How well do first-principles methods describe rock-salt LiH?

Debye temperature: calculated: r2SCAN 1186 K; BEEF-vdW 1150 K; AM05 1175 K; r2SCAN+D3 1236 K; LDA 1238 K; HSE06 1198 K; PBEsol 1196 K; PBE0 1198 K; r2SCANh 1197 K; HSEsol 1213 K; PBE 1173 K; rVV10 1157 K; PET-OMat-S (machine-learned potential) 1135 K; revPBE 1126 K | lab: 1083 K (300 K, from elastic constants, from ultrasonic elastic constants); 953 K (0 to 300 K, calorimetric, 7Li isotope, average over 0-300 K)
Electronic dielectric constant: calculated: r2SCAN, on the r2SCAN+D4 structure 3.91; RPBE 4.15; BLYP 3.92; r2SCAN 3.89; HSE06 3.97; PBEsol 4.697; PBE0 3.94; B3LYP 3.68; HSEsol 4.11; LDA 4.871; PBE 4.388; r2SCAN with independent particles and G0W0's gap, on the r2SCAN structure 3.2; PBE+D3(BJ) 4.53; r2SCAN+D3 3.95 | lab: 3.61; 3.6 (table mostly at 300 K)
Volume: calculated: TPSS 7.542 Å³/atom; LDA 7.475 Å³/atom; HSEsol 7.83 Å³/atom; HSE06+D3 7.13 Å³/atom; WC 8.026 Å³/atom; HSE06 7.93 Å³/atom; PET-OMat (a learned potential that was trained on PBE), at its own relaxed structure and not DFT's 7.98 Å³/atom; optB88-vdW 8.02 Å³/atom; r2SCAN 8.04 Å³/atom; PBEsol+D3(BJ) 7.284 Å³/atom; PBE 8.043 Å³/atom; PBEsol 7.88 Å³/atom; MS2 7.79 Å³/atom; PET-MAD-S 1.6+D3(BJ) (machine-learned potential) 7.643 Å³/atom | lab: 8.16 Å³/atom (diffraction); 8.45 Å³/atom (diffraction)
Transverse speed of sound: calculated: SCAN 7.295 km/s; optB86b-vdW 7.25 km/s; PBE 7.221 km/s; r2SCAN+D3 7.54 km/s; LDA 7.454 km/s; MS2 7.48 km/s; WC 7.504 km/s; PET-OMat-S (machine-learned potential) 6.963 km/s; PBE+D3 7.57 km/s; PBEsol 7.323 km/s; vdW-DF-cx 7.24 km/s; r2SCAN 7.35 km/s; BLYP 6.96 km/s; vdW-DF2 6.9 km/s | lab: 6.7 km/s (polycrystal, 298 K, 7Li isotope, shock waves); 7.18 km/s (polycrystal, 298 K, 6Li isotope, ultrasound); 6.83 km/s (polycrystal, 298 K, 7Li isotope, Voigt average of single-crystal constants, ultrasound); 6.75 km/s (polycrystal, 298 K, 7Li isotope, ultrasound)
C44: calculated: MS2 53.1 GPa; optB88-vdW 51 GPa; PBE0 51.1 GPa; r2SCAN 51.6 GPa; B3LYP 53 GPa; r2SCAN+rVV10 51.8 GPa; LDA 51.49 GPa; PBE 48.62 GPa; vdW-DF-cx 47.2 GPa; PET-MAD-S 1.6 (machine-learned potential) 52.73 GPa; HSE06 51.2 GPa; WC 50.91 GPa; PBEsol 48.38 GPa; r2SCANh 52.1 GPa | lab: 46.04 GPa (single crystal, 298 K, natural Li isotopes, adiabatic); 46.37 GPa (B1, single crystal, 298 K)